Q: What does DFT-PBEsol give for Na2LaTlI6 (No. 146) (remark: without LO-TO splitting)?
A: The highest-frequency Γ mode without LO–TO splitting is 146 cm⁻¹.

Task: estimate the DFT-r2SCAN result for ordered BaSe0.5Te0.5 (No. 166) (remark: without LO-TO splitting).
Answer: highest-frequency Γ mode without LO–TO splitting 120 cm⁻¹

Q: What does DFT-HSE06 give for MgZrNi2 (No. 123)?
A: The C13 is 53.37 GPa, the C33 is 136.3 GPa, the C44 is 39.48 GPa, the ν (Hill average) is 0.291, the longitudinal wave velocity of the polycrystalline aggregate is 4.935 km/s and the speed of sound (shear waves, polycrystal) is 2.680 km/s.

Task: estimate the DFT-HSE06 result for SrLu2S2H4 (No. 139) (+1% uniaxial deformation along [100]).
Answer: V/N 14.7 Å³/atom

Q: What does DFT-r2SCAN give for Zr4Al3 (No. 191)?
A: The ρph(300 K) in the ab plane is 30.58 μΩ-cm, the phonon-induced electrical resistivity in the c direction at 300 K is 15.31 μΩ-cm, the EPC constant λ is 0.301 and the electron MFP at 300 K is 8.092 nm.
Measurements on it find a resistivity of 105.6 μΩ cm (293 K).

Q: What does DFT-r2SCAN give for diplatinum silicide (Pt2Si) (No. 139) ((100)-plane biaxial strain: -2.4%)?
A: The V/N is 15.2 Å³/atom.
In the lab, unstrained Pt2Si (I4/mmm) shows a volume of 15.49 Å³/atom (diffraction).

Q: What does r2SCAN+D3(BJ) give for In3Te4 (No. 166) (-0.75% uniaxial deformation along [1-100])?
A: The V/N is 30.9 Å³/atom.

Q: What does AM05 give for K2MgSiS4 (I-42m)?
A: The heat of formation is -1.11 eV atom⁻¹.

Q: What does MACE-MPA-0 (machine-learned potential) give for LaIrPt (No. 74)?
A: The V/N is 19.8 Å³/atom.

Q: What does DFT-PBEsol give for ordered LaHf0.25Zr0.75Ge (No. 12)?
A: The electronic DOS in a window of about ±0.4 eV centered on the Fermi energy is 1.199 states/eV per atom, the highest Gamma-point phonon wavenumber of the calculated cell is 214.9 cm⁻¹ and the ΔE_mix vs. I4/mmm LaZrGe and I4/mmm LaHfGe is 0.132 meV per atom.

Task: estimate the DFT-HSE06 result for Ba4PIBr4 (Cm) (remark: doubtful: it includes the strain energy of another functional's geometry).
Answer: ΔE_mix vs. C2/m Ba4PI5 and C2/m Ba4PBr5 4.835 meV per atom

Task: estimate the DFT-PBEsol result for BaTi2As2O (No. 123).
Answer: calculated band gap Eg 0.00 eV